Simulation summary

Crystal & Space group & Case & Theory & E_vac − E_F [eV] & measured \\
\hline
PdSe2 & Pa-3 & (001) surface, 12.5 Å film & RPBE & 4.8 & PdSe2 (puckered pentagonal layered, Pbca): work function = 4.88 eV (film, 20 layers, Kelvin probe force microscopy) \\
zirconium monosulfide (ZrS) & - & (110)-oriented film, thickness ≈ 8 Å, Te substituted for the outermost S & GGA-PBEsol & 4.0 & - \\